First-principles data

Within HSE12s, Sr3Bi2 (P-3m1) (remark: without LO-TO splitting) is found to have a highest Γ-point phonon frequency of 121 cm-1.
Within PET-MAD-S 1.6 (machine-learned potential), rhombohedral BaBiO3 (+2.25% equibiaxial strain in (11-20)) (remark: doubtful: the cells may differ in a second way, such as a distortion that only some of them made, so their differences needn't come from the stated change; without LO-TO splitting) is found to have a highest Γ-point phonon frequency of 525 cm-1. In the lab, unstrained BaBiO3 (breathing-distorted perovskite, C2/m) shows a highest zone-centre phonon of 565 cm⁻¹ (Raman scattering).
Within r2SCAN, TiIr5P (P4/mmm) (using the TiPt5P cell parameters) (remark: without LO-TO splitting) is found to have a highest Γ-point phonon frequency of 292 cm-1.
NiRe2O8 (P-3m1) was studied in r2SCAN+rVV10 (remark: without LO-TO splitting), where its highest Γ-point phonon frequency equals 1043 cm-1.
VW (Fd-3m) (-0.75% biaxial strain in the (111) plane) was studied in PBEsol (remark: without LO-TO splitting), where its highest Γ-point phonon frequency equals 297 cm-1.
Within PBEsol0, InMnGaF6 (P312) (-3% equibiaxial strain in (0001)) (remark: without LO-TO splitting) is found to have a highest Γ-point phonon frequency of 529 cm-1.
Pt2SSe (P-4m2) (-3% uniaxial strain along [110], other dimensions held) was studied in PET-OMAD-S (machine-learned potential) (remark: without LO-TO splitting), where its highest Γ-point phonon frequency equals 438 cm-1.
Within PBEsol, InRhF6 (R-3) (remark: without LO-TO splitting) is found to have a highest Γ-point phonon frequency of 582 cm-1.
Within HSE06+D3, Cu2GeCl6 (R-3) (remark: without LO-TO splitting) is found to have a highest Γ-point phonon frequency of 306 cm-1.
Within PET-OMAD-S (machine-learned potential), Ca3PdAs4 (Immm) (remark: without LO-TO splitting) is found to have a highest Γ-point phonon frequency of 269 cm-1.
Mg3Pd2AuGa3 (P-62m) was studied in PET-OMat-S (machine-learned potential) (remark: without LO-TO splitting), where its highest Γ-point phonon frequency equals 256 cm-1.
Within r2SCAN, C7Ge4Si (P3m1) (remark: without LO-TO splitting) is found to have a highest Γ-point phonon frequency of 1175 cm-1.
Co3RuGeSi3 (R3) was studied in r2SCAN (remark: without LO-TO splitting), where its highest Γ-point phonon frequency equals 416 cm-1.
Within HSE06, CaAuLi (Imm2) (remark: without LO-TO splitting) is found to have a highest Γ-point phonon frequency of 360 cm-1.
TaRhNi4 (F-43m) (-0.75% equibiaxial strain in (001)) was studied in r2SCAN (remark: without LO-TO splitting), where its highest Γ-point phonon frequency equals 441 cm-1.
Within PBEsol, CsK3H4 (I4/mmm) (at a pressure of 3 GPa) (remark: without LO-TO splitting) is found to have a highest Γ-point phonon frequency of 840 cm-1.
HfTi3C2As2 (P3m1) was studied in MACE-MPA-0 (machine-learned potential) (remark: without LO-TO splitting), where its highest Γ-point phonon frequency equals 496 cm-1.
Within r2SCAN, CaCdAl8O14 (C2) (remark: without LO-TO splitting) is found to have a highest Γ-point phonon frequency of 933 cm-1.
9R-BaRuO3 (+1.6% uniaxial deformation along [0001], cell otherwise fixed) was studied in r2SCAN (remark: without LO-TO splitting), where its highest Γ-point phonon frequency equals 643 cm-1. As measured, unstrained BaRuO3 (9-layer polytype, R-3m) has a highest zone-centre phonon of 625 cm⁻¹ (single crystal, 300 K, Raman scattering).
cubic pyrochlore Ca2Ta2O7 (at a pressure of 2.5 GPa) was studied in r2SCAN (remark: without LO-TO splitting), where its highest Γ-point phonon frequency equals 925 cm-1.
Within r2SCAN, Sn2PbSiO8 (Cmm2) (remark: without LO-TO splitting) is found to have a highest Γ-point phonon frequency of 782 cm-1.
Within r2SCAN, Tl2CdGeS4 (I-42m) (remark: without LO-TO splitting) is found to have a highest Γ-point phonon frequency of 377 cm-1.
CrGe (P2_13) (+0.5% equibiaxial strain in (001)) was studied in PBEsol (remark: without LO-TO splitting), where its highest Γ-point phonon frequency equals 333 cm-1.
Within r2SCAN, ZrMo2O8 (Pmn21) (-2% uniaxial strain along [001]) (remark: without LO-TO splitting) is found to have a highest Γ-point phonon frequency of 1017 cm-1.
Ni2Cu3 (R-3m) was studied in MACE-MPA-0 (machine-learned potential) (remark: without LO-TO splitting), where its highest Γ-point phonon frequency equals 251 cm-1.
Within HSE06, CoPt3 (C2/m) (remark: without LO-TO splitting) is found to have a highest Γ-point phonon frequency of 214 cm-1.
MgH2 (Pnma) was studied in r2SCAN (remark: without LO-TO splitting), where its highest Γ-point phonon frequency equals 1305 cm-1.
CaGeF6 (Fm-3m) (at 4 GPa) was studied in SG4 (remark: without LO-TO splitting), where its highest Γ-point phonon frequency equals 688 cm-1.
AuSnSb (F-43m) was studied in PBEsol+D3 (remark: without LO-TO splitting), where its highest Γ-point phonon frequency equals 105 cm-1.
La2O2Se (I4/mmm) (+0.5% equibiaxial strain in (001)) was studied in PBEsol (remark: without LO-TO splitting), where its highest Γ-point phonon frequency equals 444 cm-1.
Within AM05, ScKTe2 (P-42_1m) (remark: without LO-TO splitting) is found to have a highest Γ-point phonon frequency of 268 cm-1.
Within PBEsol, SrB2PtO6 (R-3) (+1% equibiaxial strain in (11-20)) (remark: without LO-TO splitting) is found to have a highest Γ-point phonon frequency of 1261 cm-1.